{"compound": "W2C", "space_group": "Pbcn, #60", "system": "(001) in-plane biaxial strain of -2.4%, no out-of-plane cell relaxation", "method": "MACE-MPA-0 (machine-learned potential)", "energy relative to the unstrained cell [meV/atom]": 39.10, "mean in-plane stress, positive in tension [GPa]": -21.73}
{"compound": "In3Te2S", "space_group": "P-3m1, #164", "system": "(0001) in-plane biaxial strain of +0.75%", "method": "MACE-MPA-0 (machine-learned potential)", "energy relative to the unstrained cell [meV/atom]": 0.583, "mean in-plane stress, positive in tension [GPa]": 0.441}
{"compound": "C49 TiSi2", "space_group": "Cmcm, #63", "method": "SevenNet-l3i5 (machine-learned potential)", "volume [Å³ per atom]": 14.3, "observed": "TiSi2 (Fddd): volume = 14.14 Å³/atom (diffraction)"}
{"compound": "Pb2BiSbS6", "space_group": "C2/m, #12", "method": "RPBE", "volume [Å³ per atom]": 27.8}
{"compound": "Ga2B2N3As", "space_group": "Pmm2", "method": "LDA", "volume [Å³ per atom]": 13.7}
{"compound": "HgS", "space_group": "P6_3mc, #186", "system": "initial structure: P63mc, variant 2", "method": "GGA-PBEsol", "energy relative to the P63mc (form 1) structure [meV/atom]": 0.04}
{"compound": "NiFe", "space_group": "R-3m", "system": "-1.6% biaxial strain in the (0001) plane", "method": "EAM (force field)", "energy relative to the unstrained cell [meV/atom]": 7.040, "mean in-plane stress, positive in tension [GPa]": -6.909}
{"compound": "NaSbSeTe", "space_group": "R3m, #160", "method": "PET-MAD-S 1.6 (machine-learned potential)", "elastic constant C44 [GPa]": 16.16, "Poisson's ratio (Hill average)": 0.269, "longitudinal speed of sound in a polycrystal [km/s]": 3.288, "transverse speed of sound in a polycrystal [km/s]": 1.847, "elastic Debye temperature [K]": 199.3}
{"compound": "4H-ZnS", "space_group": "P63mc", "system": "+3% biaxial strain in the (0001) plane", "method": "HSE06@PBE", "theoretical smallest direct gap [eV]": 3.021, "observed": "unstrained ZnS (4H, P63mc): band gap = 3.85 eV"}
{"compound": "Ag3SCl", "space_group": "R3, #146", "method": "GGA-PBEsol", "lowest optical phonon at the zone centre (negative if imaginary) [cm⁻¹]": 57.56}
{"compound": "1T-HfSe2", "space_group": "P-3m1", "method": "LDA", "remark": "doubtful: the gap is so narrow that the bands may be crossed or inverted", "theoretical smallest direct gap [eV]": 1.252, "observed": "smallest direct gap = 2.02 eV (1T, reflectivity)"}
{"compound": "Ag2PtF6", "space_group": "P-3m1, #164", "method": "PET-MAD-S 1.6+D3(BJ) (machine-learned potential)", "remark": "doubtful: the cell is unstable against strain in DFT", "shear modulus (Hill average) [GPa]": 15.40, "Young's modulus (Hill average) [GPa]": 42.82, "elastic constant C11 [GPa]": 103.6, "elastic constant C12 [GPa]": 56.42, "elastic constant C13 [GPa]": 50.13, "elastic constant C33 [GPa]": 76.32}
{"compound": "HfNbSi", "space_group": "Pnma", "method": "MACE-MPA-0 (machine-learned potential)", "volume [Å³ per atom]": 17.6}
{"compound": "Cu", "space_group": "Cmcm, #63", "method": "SevenNet-l3i5 (machine-learned potential)", "energy relative to the P63/mmc structure [meV/atom]": 133.9}
{"compound": "ordered HgTe0.5S0.5", "space_group": "P4/mmm, #123", "system": "at 1 GPa", "method": "PET-OMAD-S (machine-learned potential)", "volume [Å³ per atom]": 23.6}
{"compound": "ZrReS3Te", "space_group": "P3m1, #156", "method": "PBE+D3(BJ)", "formation energy [eV per atom]": -0.67}